Simulation summary

| Compound | Symmetry | Functional | V/N [Å^3/atom] | experimental value |
|---|---|---|---|---|
| zinc-blende gallium(III) arsenide | F$\bar{4}$3m | SevenNet-0 (machine-learned potential) | 23.8 | volume = 22.59 Å³/atom (diffraction) |
| α-titanium | - | PBE | 17.4 | volume = 17.66 Å³/atom (diffraction) |